Computed values

Calculations on a Cl-for-S substitution (site 2 of 4) in Ge1 S4 Sn1 [P3m1] (25% Cl doping) with r2SCAN+D3(BJ) yield a unit-cell edge length a of 3.600 Å, a lattice constant c of 11.98 Å, a mean distance between the dopant and its 3 nearest neighbours of 2.676 Å and a change in average atomic volume of 5.153 %.

With DFT (PBEsol), we obtain for the (110) full-Heusler Co2MnSi surface (5.9 Å slab) an electronic density of states near the Fermi level (within about 0.2 eV) of 0.843 states/eV per atom, a spin polarization near EF of 11.56 % and a maximum local spin moment of 3.315 μ_B.

Calculations on the (101) β-copper mercury iodide surface [I-42m] (5.4 Å slab) with DFT (r2SCAN) yield a computed minimum direct band gap of 1.542 eV. In experiments on Cu2HgI4 (I-42m), the band gap is 1.96 eV (film, optical measurement).

With DFT (PBE), we obtain for a (010) slab of MgZn3O4 (magnesium zinc oxide) (~8 Å slab cut parallel to {110} of the tetragonal parent structure, with Cd occupying the outermost Zn sites) a ⟨dNN⟩ of 1.976 Å, a distance between the outermost atomic planes of 7.245 Å and a separation between a replacement atom and the closest atom in the rest of the thin film of 2.203 Å.

With DFT (PBE), we obtain for a neutral C-on-N antisite in HfNbCN [R3m] (28-atom cell) an avg. 1NN radial relaxation around the defect (+ outward, − inward) of -0.031 Å and a maximum displacement of a host atom from its unrelaxed position of 0.048 Å.

Calculations on NiAgAl2 intermetallic [R-3m] with DFT (PBEsol) yield an electronic density of states near the Fermi level (within about 0.2 eV) of 0.372 states/eV per atom and an average Fermi velocity of 7.243 10⁵ m/s.

Calculations on a Zn-for-Al substitution in MoSi2-type OsAl2 (-1.6% (001) epitaxial strain, dopant fraction 1/32) with DFT (PBEsol) yield a computed max. energy gap near EF of 0.332 eV and a computed gap between the highest occupied and lowest unoccupied levels of 0.000 eV.

Calculations on a Te-for-Bi substitution in cubic sodium bismuthide (on 1 of 8 sublattice sites) with DFT (PBEsol) yield a unit-cell edge length a of 7.621 Å, a mean distance between the dopant and its 8 nearest neighbours of 3.294 Å and a change in average atomic volume of 0.866 %.

With RPBE, we obtain for silver niobium oxide (AgNbO3) [R-3c] a computed band gap of 0.33 eV. In experiments on AgNbO3 (phase not stated), the band gap is 2.8 eV (approximate).

With DFT (PBEsol), we obtain for a (010) slab of lanthanum borate (LaBO3) (ca. 8 Å thick) an electron affinity χ of 2.79 eV.

With DFT (r2SCAN), we obtain for an In-for-Al substitution (11-fold site) in Pt2Al3 intermetallic [P-3m1] (on 1 of 18 sublattice sites) a substitutional energy of 1.13 eV.

With PBE+D3(BJ), we obtain for NbMo2WSe8 [Pmm2] a mean atomic volume of 20.0 Å³/atom.

Calculations on a neutral Fe-on-Zr antisite in Zr2Fe intermetallic [I4/mcm] (24-site supercell) with DFT (PBEsol) yield an electronic density of states near the Fermi level (within about 0.4 eV) of 1.127 states/eV per atom, a spin polarization near EF of -3.45 %, a net magnetic moment of the simulation cell (spin only) of 2.895 μ_B and a maximum local spin moment of 2.447 μ_B.

With vdW-DF-cx, we obtain for the (010) surface of W3MoSi8 [Cmmm] (3.9 Å film) a computed band gap of 0.00 eV.

Calculations on a (010) slab of AgCu4Al5 intermetallic [Cm] (8.2 Å slab) with PBEsol+D3(BJ) yield an E_vac − EF of 4.67 eV.

Calculations on C1 Ge2 Si8 Sn1 [Cm] with PET-OMat-S (machine-learned potential) (remark: doubtful: the cell and its end members may not have kept one structure) yield a ΔH_mix relative to SnGe3Si8 (P1) and SnC3Si8 (P1) of 83.67 meV atom⁻¹.